According to r2SCAN, hexagonal Zr4HfSiN2 (space group No. 187) has a B_0 of 154 GPa.
At the LDA level, Ru3CoAl4 (space group I4/mmm) (+0.5% biaxial strain in the (110) plane) shows a V/N of 13 Å³/atom.
At the r2SCAN level, Zn5HgSe3Te3 (space group P3m1) (at 0.5 GPa) shows an absorption edge at α = 10 μm⁻¹ of 2.828 eV, a reflectivity at 589 nm of 25.01 %, a refractive index at 589 nm of 2.983, a k (589 nm) of 0.220, a refractive index at 193 nm of 1.947 and a k (193 nm) of 2.224.
According to r2SCAN, Mn3Ir (space group Pm-3m) (remark: doubtful: the cell is unstable against strain in DFT) has an elastic stiffness coefficient c11 of 57.47 GPa, an elastic stiffness coefficient c12 of 109.1 GPa and an elastic stiffness coefficient c44 of 89.19 GPa.
At the LDA level, hexagonal CdAuP (space group No. 194) (lattice parameters set to CaAuP values) shows a calculated band gap of 0.0 eV.
According to HSE06, monoclinic Ge3Sn2S3Te2 (space group No. 8) has a calculated direct band gap of 0.444 eV.
At the r2SCAN level, monoclinic Li2ZnSiS2Te2 (space group No. 5) shows a density ρ of 3.789 g/cm3, an average nearest-neighbor distance of 2.339 angstrom, a lattice constant a of 13.06 angstrom, a lattice parameter b of 5.689 angstrom, a unit-cell parameter c of 5.466 angstrom and an angle β between the conventional lattice vectors a and c of 113.0 °.
According to r2SCAN, tetragonal CaNiO2 (space group No. 123) (4 GPa) has a relative volume change of -2.864 %.
According to HISS, hexagonal La3CuZrS7 (space group No. 173) (under biaxial strain of -2.4% in the (10-10) plane) has a calculated direct band gap of 3.196 eV and a hole effective mass (harmonic mean over directions) of 1.082 m0.
At the r2SCAN level, tetragonal W2Ir3Zn (space group No. 123) shows a reflectivity at 589 nm of 57.96 %, a refractive index at 589 nm of 4.370, a k (589 nm) of 3.570, a refractive index at 193 nm of 1.490 and a k (193 nm) of 2.532.
At the optB88-vdW level, Hf5Ga4 (space group P63/mcm) (on the lattice of Hf5Al4) shows a density of states within about 0.4 eV of the Fermi energy of 0.864 states/eV per atom.
According to r2SCAN, monoclinic Pb2Zn2Se3Te (space group No. 5) (remark: doubtful) has a hole effective mass (harmonic mean over directions) of 0.596 m0.
According to PET-OMat-S (machine-learned potential), MoIr2Co (space group Ama2) (+2% uniaxial strain along [100]) has a ΔE vs. the undeformed cell of 7.365 meV/atom and a longitudinal stress in uniaxial tension (+) or compression (−) of 8.484 GPa.
According to SCAN, tetragonal TaVGe (space group No. 139) (remark: doubtful: it includes the strain energy of another functional's geometry) has a ΔE_f of -0.4 eV/atom.
At the WC level, MoCoGe (space group Pnma) shows a density of states within about 0.4 eV of the Fermi energy of 0.904 states/eV per atom.
At the PBEsol level, tetragonal UFe2Ge2 (space group No. 139) (+1% [001] uniaxial strain) (remark: doubtful) shows a density of states within about 0.2 eV of the Fermi energy of 1.352 states/eV per atom.
At the PBEsol level, tetragonal FeAlO4 (space group No. 109) shows a V/N of 9 Å³/atom.
According to PBEsol, rhombohedral Ru3AgCo3 (space group No. 160) has a net magnetic moment μ of 0.5 μB/atom.
According to MACE-MPA-0 (machine-learned potential), tetragonal NdCuIn3 (space group No. 107) has a ΔE_f of -0.3 eV/atom.
According to rVV10, C10H2F4O2S (space group P-1) (at 1 GPa) has a calculated direct band gap of 2.810 eV.
According to MN12-SX, ScPtAu2 (space group P4/mmm) (on the lattice of ScPtPd2) has a calculated band gap of 0.0 eV.
Experiment gives FeSi (cubic, P213) at ambient pressure a band gap of 0.06 eV (approximate, below 100 K; gap closes at higher temperature). According to GW (G0W0 from PBE), ε-FeSi (space group P213) (at 4 GPa) has a calculated band gap of 0.3 eV.
In the lab, BaTiO3 (Amm2) shows a volume of 12.87 Å³/atom (diffraction). At the revTPSS level, orthorhombic barium metatitanate shows a V/N of 13 Å³/atom.
According to r2SCAN, Ni4GeSi3 (space group P4mm) has a calculated band gap of 0.0 eV.